Calculated properties

- Ta2MoCd [Fm-3m, cubic]: PET-MAD-S 1.6 (machine-learned potential) lowest q = 0 optical phonon frequency ν_opt (minus sign if imaginary) 103.8 1/cm
- ordered Zr0.5Hf0.5Si2 [F222, orthorhombic]: PET-OMat-S (machine-learned potential) lowest q = 0 optical phonon frequency ν_opt (minus sign if imaginary) 128.7 1/cm
- lead scandium niobate [Pmm2, orthorhombic]: DFT (PBE) (remark: doubtful) average electron effective mass 0.93 m₀
- SiO2 [P6422], +0.75% uniaxial strain along [1-100]: PET-OMAD-S (machine-learned potential) strain-induced change in total energy 0.303 meV atom⁻¹, tension-positive uniaxial stress 0.926 GPa
- PbZnH4 [P4/mmm, tetragonal]: DFT (PBEsol) (remark: doubtful: it relaxed to a cell whose proportions differ from the given one's by over 8%) lowest q = 0 optical phonon frequency ν_opt (minus sign if imaginary) -505.4 1/cm
- bismuth tellurochloride [P63mc, hexagonal], -0.8% biaxial strain in the (0001) plane: PBE0 calculated E_g 2.47 eV [observed: BiTeCl (P63mc): band gap = 0.77 eV (an absorption edge that doping may raise slightly, at 5 K, by infrared transmission, on thin flakes)]
- SnGeBi4Te8 [C2/m]: DFT (PBEsol) (remark: doubtful: it includes the strain energy of another functional's geometry) formation enthalpy -0.05 eV/atom
- K4Cl3Br [R-3m], +3% biaxial strain in the (0001) plane: DFT (r2SCAN) reciprocal of the direction-averaged inverse hole effective mass 2.611 m₀, strain-induced change in total energy 4.367 meV atom⁻¹, mean in-plane stress σ_∥ (positive = tensile) 0.701 GPa
- HfSi5N8 [R-3m, rhombohedral]: DFT (PBEsol) lowest q = 0 optical phonon frequency ν_opt (minus sign if imaginary) 100.6 1/cm, average high-frequency dielectric constant 6.327, orientationally averaged refractive index in the long-wavelength limit 2.515
- Sr2TiRuO6 [P4/mmm], +3% shear strain between [100] and [001]: DFT (LDA) calculated E_g 0.00 eV
- BiFeTe3 [Pm-3m]: DFT (PBE) crystallographic density D_x 7.857 g/cm³, avg. NN distance r_NN 2.790 angstrom, a 5.153 angstrom, mean bond length between the Bi site and its 12 nearest neighbours 3.644 angstrom
- ordered ZnS0.5Se0.5 [Cm, monoclinic]: revPBE+D3(BJ) calculated E_g 1.81 eV